DFT results

| compound | symmetry | system | theory | remark | mean atomic volume [Å3/atom] | observed |
|---|---|---|---|---|---|---|
| Hf6CN | P312 | - | PBEsol | - | 17.3 | - |
| ordered ScAgCuIn0.5Ga0.5 | P-4m2 | (2+2) SL | PET-MAD-S 1.6 (machine-learned potential) | - | 16.9 | - |
| RuPtCuAl3 | Cmmm | 1 + 1 superlattice | r2SCAN | - | 13.5 | - |
| Cu2MoTaTi2 | P2_1/m | (2+2) SL | SevenNet-l3i5 (machine-learned potential) | - | 15.3 | - |
| In2Cu2Au2NiCo | P-4m2 | (1+1) SL | MACE-MPA-0 (machine-learned potential) | not the ground state; doubtful: it relaxed to a cell whose proportions differ from the given one's by over 8% | 15.3 | - |
| MgHfZr | P2/m | 1 + 1 superlattice | PBEsol | - | 22.3 | - |
| ordered Mg0.5Cd0.5At2 | P222_1 | (4+4) SL | HSE06 | - | 48.6 | - |
| Cu2SnIn | P-6m2 | (1+1) SL | PET-OMAD-S (machine-learned potential) | - | 18.2 | - |
| ordered Sn0.5Ge0.5Se2 | I-4 | (1+1) SL | r2SCAN | - | 30.3 | - |
| Cu4Pt3Pd3 | P2/c | (2+2) SL | MACE-MPA-0 (machine-learned potential) | - | 14.3 | - |
| Ru2MoTaSi2 | Pmm2 | (1+1) SL | PET-OMat-S (machine-learned potential) | - | 14.5 | - |
| LiTlBr2Cl2 | Cm | 1 + 1 superlattice | r2SCAN+D3(BJ) | - | 26.0 | - |
| Sn2Ni3Cu3 | P-6m2 | (1+1) SL | LDA | - | 12.6 | - |
| FeCoYSi2 | I-4m2 | - | r2SCAN | - | 14.6 | - |
| Cu3AsSe4 | P-43m | - | r2SCAN | - | 21.5 | - |
| AlNiMg2 | P6_3/mmc | - | PBEsol | - | 16.5 | - |
| InAu3Sb2 | I4/mmm | - | r2SCAN | - | 23.2 | - |
| GaAl2WHf2 | C2/m | - | r2SCAN | - | 17.2 | - |
| CrB-type nickel monoboride | - | - | PET-OMat-S (machine-learned potential) | - | 8.0 | volume = 8.02 Å³/atom (diffraction) |
| Cu2NiCoLa2Si4 | P2_1/m | (2+2) SL | r2SCAN | - | 16.5 | - |
| MgAsP | I212121 | 1 + 1 superlattice | SG4 | - | 21.9 | - |
| B2AsP | P-4m2 | (2+2) SL | LDA | - | 12.4 | - |
| ordered ZnInAsSe0.5S0.5 | Pm | (1+1) SL | HSE06 | - | 25.3 | - |
| SnInAg6 | Cmme | (2+2) SL | r2SCAN | - | 18.6 | - |
| tetragonal perovskite potassium niobium oxide | - | - | PBEsol | - | 12.8 | volume = 12.98 Å³/atom (diffraction) |
| BaAt2 | P-3m1 | - | r2SCAN+D3(BJ) | - | 55.0 | - |
| In4HgSeTeS | Pm | 2 + 2 superlattice | PBEsol | - | 25.5 | - |
| Sn2Ta3Zr | Fmm2 | - | r2SCAN | - | 20.4 | - |
| Cu2BeSiSe2S2 | Pm | (2+2) SL | PBEsol | - | 17.9 | - |
| BiSc3SeS | Pmmn | (2+2) SL | PBEsol | - | 21.0 | - |
| D022 niobium trialuminide | - | - | HSE06 | - | 15.7 | - |
| ordered Hf1.5Zr1.5Pt2Ni | P-1 | (2+2) SL | r2SCAN | - | 18.1 | - |